Calculated properties

crystal & symmetry & case & functional & volume [Å³ per atom] & lab value \\
\hline
InGa4Al2Sb7 & R3m & - & DFT (r2SCAN) & 30 & - \\
KHg2F5 & Immm & - & DFT (PBEsol) & 15 & - \\
OZn & P3m1, no. 156 & +3.6% isotropic strain within the (0001) plane & BLYP & 13 & unstrained OZn (P63mc): volume 11.90 Å³/atom (298 K, diffraction) \\
BaN2Y2 & I4/mmm, no. 139 & - & DFT (r2SCAN) & 23 & - \\
C6H8Bi8S8 & C2/m, no. 12 & at 3 GPa & rVV10 & 18 & - \\
CsI3K2 & P-3m1, no. 164 & - & vdW-DF-cx & 48 & - \\
C14H30Cl2N4O8 & P1 & at 2 GPa & PET-MAD-S 1.6+D3(BJ) (machine-learned potential) & 8 & C14H30Cl2N4O8 (P1) at ambient pressure: volume 8.63 Å³/atom (293 K, diffraction) \\
Al2AsGaInSb3 & Pm, no. 6 & - & DFT (PBEsol) & 29 & - \\
CoCs2F5 & P4/mmm, no. 123 & - & PET-OMat-S (machine-learned potential) & 22 & - \\
Li3N & P6/mmm & +1% biaxial strain in the (0001) plane & PET-OMAD-S (machine-learned potential) & 11 & unstrained Li3N (P6/mmm): volume 11.36 Å³/atom (diffraction) \\
hexagonal delafossite CuO2Y & - & -1.5% isotropic strain within the (0001) plane & PET-OMat-S (machine-learned potential) & 15 & - \\
Zn4O3S & I-42m & - & DFT (r2SCAN) & 13 & - \\
KHg4Bi3 & P4/mmm & - & TM & 31 & - \\
CuMgRbTe2 & I-4m2, no. 119 & [110] axis strained uniaxially by +3% & DFT (PBEsol) & 29 & - \\
BeCd4Se3Te2 & Imm2, no. 44 & - & DFT (PBEsol) & 28 & - \\
AgF6Zr & Fm-3m, no. 225 & - & PET-MAD-S 1.6 (machine-learned potential) & 19 & - \\